crystal & space group & system & functional & remark & result & experiment \\
\hline
ScBr3 & P63/mcm & temperature: 300 & r2SCAN+rVV10 & - & phonon thermal conductivity κ$_{ph}$ in the direction where it is highest, from the Boltzmann equation with r2SCAN at 300 K 7.80 W/(m K); κ$_{L}$ (avg., isotopically pure, 300 K, r2SCAN-BTE) 2.92 W/(m K); relative weight of four-phonon processes in the scattering of heat-conducting phonons at 300 K (r2SCAN Boltzmann transport) 28.1 %; r2SCAN BTE mean free path Λ$_{50}$ at 50% thermal conductivity accumulation at 300 K 24.9 nm; lattice contribution to the thermal conductivity along a at 300 K (Boltzmann transport, r2SCAN functional) 0.45 W/(m K); lattice thermal conductivity along the b axis at 300 K (BTE, r2SCAN) 0.45 W/(m K) & - \\
CdBe$_{4}$Te$_{5}$ & P-4m2 & temperature: 300 & Boltzmann equation in r2SCAN+rVV10 & - & lattice thermal conductivity (κ$_{xx}$ + κ$_{yy}$ + κ$_{zz}$)/3 at 300 K (r2SCAN, BTE) 11.83 W/(m K); mean phonon Γ/ω (r2SCAN+vdW, 300 K) 0.6 %; fractional contribution of intermode tunnelling to κ$_{ph}$ at T = 300 K from the phonon Boltzmann equation in r2SCAN 2.13 % & - \\
La$_{2}$SnO & P4/nmm & spin-orbit: if heavy & the Boltzmann equation for a metal (r2SCAN, scaled by Ziman's formula, with PBEsol's spin-orbit correction) & - & r2SCAN Ziman electron-phonon resistivity at 77 K, SOC-corrected where applicable 16.16 μΩ·cm & - \\
NbSiTe & P4/nmm & - & r2SCAN+D4 & - & V/N 21.2 Å³ per atom & - \\
WSi$_{2}$ & P6$_{3}$/mmc & - & r2SCAN+D4 & - & V/N 15.4 Å³ per atom & WSi2 (I4/mmm): volume = 13.48 Å³/atom (diffraction) \\
LaMo5ReSe2S6 & P1 & - & r²SCAN & - & shear modulus 45.9 GPa; Young modulus 115 GPa & - \\
PtI$_{2}$ & Pnnm & - & r²SCAN & - & calculated E$_{g}$ 1.24 eV & - \\
Y$_{2}$S$_{3}$ & C2/m & temperature: 300 & r²SCAN & - & lattice thermal conductivity along [001] at 300 K obtained by solving the BTE with r2SCAN force constants 3.89 W/(m K) & - \\
TeSeO$_{4}$ & Ima2 & - & HSE06 & - & heat of formation -0.81 eV per atom & - \\
Bi$_{5}$Sn$_{2}$O$_{12}$ & C2/m & - & r²SCAN & - & V/N 15.0 Å³ per atom & - \\
LiMgPtAuSb2 & Pmm2 & - & r2SCAN+rVV10 & - & spectral bandwidth of optical hyperbolicity 0.00 eV; C* 34; lightness L* 66; CIE a* 25; CIELAB b* 23; minimum plasma frequency over polarization directions 4.86 eV & - \\
InAlSb2 & I-42d & - & HSE06 & - & V/N 32.0 Å³ per atom & - \\
KMnHTe & P3m1 & - & HSE06 & - & calculated minimum direct band gap 3.45 eV & - \\
NaPO$_{3}$ & P2$_{1}$/c & - & r²SCAN & - & D$_{calc}$ 2.53 g/cm3; energy above the lowest-energy combination of other phases 21 meV/atom; E$_{coh}$ 4.98 eV per atom & NaPO3 (amorphous): density = 2.48 g/cm³ \\
Cs$_{8}$Ta$_{6}$O$_{19}$ & I4/m & - & r²SCAN & - & calculated volume deformation potential a$_{V}$ of the bandgap -6.52 eV; band gap pressure coefficient 258.6 meV per GPa & - \\
Pt$_{2}$AuO$_{6}$ & P4$_{2}$/mnm & - & r²SCAN & - & magnetic moment per atom 0.00 μB per atom & - \\
(10-1)-oriented K$_{3}$TeSeSBr surface & Pm & - & r²SCAN & - & specific surface energy 0.17 J/m² & - \\
MnCo$_{7}$ & Im-3m & - & r²SCAN & - & largest atom-resolved magnetic moment 3.40 Bohr magnetons; magnetisation μ$_{0M}$ 2.19 T; magnitude of the spin polarisation P at the Fermi energy 59 %; energy advantage of parallel spin alignment over the best alternative arrangement 188 meV per magnetic atom & - \\
SnNbS2 & P63/mmc & - & Meep, on r2SCAN+rVV10 & - & image contrast of the mask's dense lines 93.9 %; two-pitch best-focus delta of the mask 7.8 nm & - \\
BPH$_{6}$ & R3 & - & r2SCAN+rVV10 & - & V/N 9.4 Å³ per atom & - \\
ordered Ga$_{0.75}$Al$_{0.25}$P & Pmn2$_{1}$ & - & HSEsol & - & high-frequency dielectric constant ε$_{∞}$ 8.51; lowest zone-center optical phonon frequency 80 cm⁻¹; top of the phonon spectrum at Γ with the LO–TO correction applied 469 cm⁻¹ & - \\
KHg$_{2}$NbMo$_{2}$Te$_{2}$Se$_{4}$ & Cm & - & r2SCAN+rVV10 & - & heat of formation -0.60 eV per atom & - \\
PdSe2 & Pnnm & (010) surface & r²SCAN & - & specific surface energy 0.09 J/m² & - \\
CdBi$_{2}$O & Pmna & wavelength: 1550, thickness: 10 & r²SCAN & - & mean absorption cross section per unit volume of a small sphere in water at wavelengths from 400 to 700 nm 12.9 μm² per μm³; mean absorption cross section per unit volume of a small sphere in water at wavelengths from 700 to 1350 nm 2.2 μm² per μm³; ⟨ε$_{2}$^inter⟩ (λ = 800–2500 nm) 68.2 & - \\
Na$_{2}$Zn$_{9}$Al$_{8}$ & R-3m & - & r2SCAN, for the best-conducting or the mean polarisation & above a zero of ε1 at 0.78 eV that is too damped to count & lowest plasmon energy (best-conducting or mean polarization) 13.40 eV & - \\
ScMg3Al5C6 & Cm & (13-1) surface & r²SCAN & - & specific surface energy 1.52 J/m² & - \\
MnFe2Pt & P4/mmm & - & r²SCAN & - & V/N 13.8 Å³ per atom & - \\
(As2)(S6)2(As4O6)2 & R-3m & (02-21) surface & r2SCAN+rVV10 & perhaps lowered by a distortion & specific surface energy 0.10 J/m² & - \\
Ni$_{3}$SeS$_{2}$ & Imm2 & - & r²SCAN & - & current spin polarization (I$_{maj}$ − I$_{min}$)/(I$_{maj}$ + I$_{min}$) 2 %; lowest intraband plasma frequency over all polarization directions 2.57 eV; intraband plasma frequency maximised over crystal directions 5.04 eV; resistivity scaling figure of merit ρ$_{0}$ × λ 12.1 10⁻¹⁶ Ω m²; best-axis ρλ product 7.8 10⁻¹⁶ Ω m²; ρ × λ (worst-case axis) 24.1 10⁻¹⁶ Ω m² & - \\
MgBe$_{4}$Se$_{5}$ & P2$_{1}$ & - & HSE06 & - & calculated minimum direct band gap 4.45 eV; calculated band gap with SOC 4.15 eV & - \\
Cd$_{2}$Si$_{2}$AsP$_{3}$ & C2 & - & r²SCAN & - & D$_{calc}$ 4.26 g/cm3; energy above the lowest-energy combination of other phases 3 meV/atom; E$_{coh}$ 3.33 eV per atom & - \\
NaLiPbSnBi6 & R3m & - & r2SCAN, intrinsic part, bands filled at 300 K & - & spin Hall conductivity σ$_{SH}$ from the r2SCAN meta-GGA 765 ħ/e S/cm; SHC for spin along the spin-current direction (r2SCAN) 160 ħ/e S/cm & - \\